marcasite-type CuSe2: theory against experiment

Formation energy
- calculated, vdW-DF-cx: -0.105 eV/atom
- calculated, r²SCAN+rVV10: -0.147 eV/atom
- calculated, PET-OMAD-S (machine-learned potential): -0.114 eV/atom
- calculated, PET-OMat-S (machine-learned potential): -0.091 eV/atom
- calculated, PET-MAD-S 1.6 (machine-learned potential): -0.137 eV/atom
- calculated, DFT-r2SCAN: -0.133 eV/atom
- calculated, DFT-PBEsol: -0.115 eV/atom
- calculated, DFT-PBE: -0.092 eV/atom
- measured: -43.1 kJ/mol, or -0.149 eV per atom (formation enthalpy, at 298 K, by calorimetry)
- measured: -43.1 kJ/mol, or -0.1489 eV/atom (formation enthalpy, powder, 298.15 K, calorimetry)

Volume
- calculated, DFT (LDA): 18.28 Å³/atom
- calculated, PET-OMat-S (machine-learned potential): 19.86 Å³/atom
- calculated, DFT-r2SCAN: 19.56 Å³/atom
- calculated, SevenNet-l3i5 (machine-learned potential): 19.92 Å³/atom
- calculated, PET-MAD-S 1.6 (machine-learned potential): 19.57 Å³/atom
- calculated, DFT-PBEsol: 18.87 Å³/atom
- calculated, PET-OMAD-S (machine-learned potential): 18.81 Å³/atom
- calculated, vdW-DF-cx: 19.16 Å³/atom
- calculated, DFT-PBE: 20.03 Å³/atom
- calculated, r²SCAN+rVV10: 19.24 Å³/atom
- measured: 19.43 Å³/atom (diffraction)
- measured: 20.40 Å³/atom (diffraction)
- measured: 19.43 Å³/atom (diffraction)